Calculated properties

Compound	Symmetry	Case	Method	Result	observed
BaSrTi2O6	R3m, rhombohedral	-	DFT-PBEsol	lattice parameter along the a axis 5.577 Å; cell parameter along the c axis 13.70 Å	-
Na2PtH6	Fm-3m, cubic	-	DFT-r2SCAN	lattice parameter along the a axis 7.246 Å	a = 7.34 Å
Hf4Se7Te	Pm	-	PBE+D3(BJ)	lattice parameter along the a axis 6.471 Å; lattice parameter b 3.727 Å; cell parameter along the c axis 12.38 Å	-
CaZn2Sb2	P-3m1	Sr substituting for Ca, 1 in 6	DFT-PBE	lattice parameter along the a axis 4.508 Å; cell parameter along the c axis 7.519 Å; mean distance between the dopant and its 6 nearest neighbours 3.309 Å; ΔV/V (per-atom volumes) 1.105 %	-
perovskite CdSnO3	-	-	DFT-PBEsol	lattice parameter along the a axis 5.609 Å; lattice parameter b 7.927 Å; cell parameter along the c axis 5.487 Å	a = 7.8 Å (distorted perovskite, pseudocubic cell, on the paper's own axes)
Be5Hf	P6/mmm, hexagonal	-	DFT-PBE	lattice parameter along the a axis 4.525 Å; cell parameter along the c axis 3.437 Å	a = 4.519, c = 3.465 Å (D2d)
Ge5Si9	R3m	Bi substituting for Ge (site 3 of 5), 6.67% Bi	DFT-PBEsol	lattice parameter along the a axis 3.915 Å; cell parameter along the c axis 67.10 Å; mean distance between the dopant and its 4 nearest neighbours 2.654 Å; ΔV/V (per-atom volumes) 1.412 %	-
BaSnS2	P21/c	-	DFT-r2SCAN	lattice parameter along the a axis 6.142 Å; lattice parameter b 12.30 Å; cell parameter along the c axis 6.302 Å; crystallographic density Dx 4.494 g/cm³; average nearest-neighbour interatomic distance 2.707 Å; ∠(a, c) of the conventional cell 96.50 degrees	a = 6.092, b = 12.162, c = 6.246 Å (monoclinic, P21/c setting, powder XRD, on the paper's own axes), density 4.6298 g/cm³ (monoclinic, X-ray density)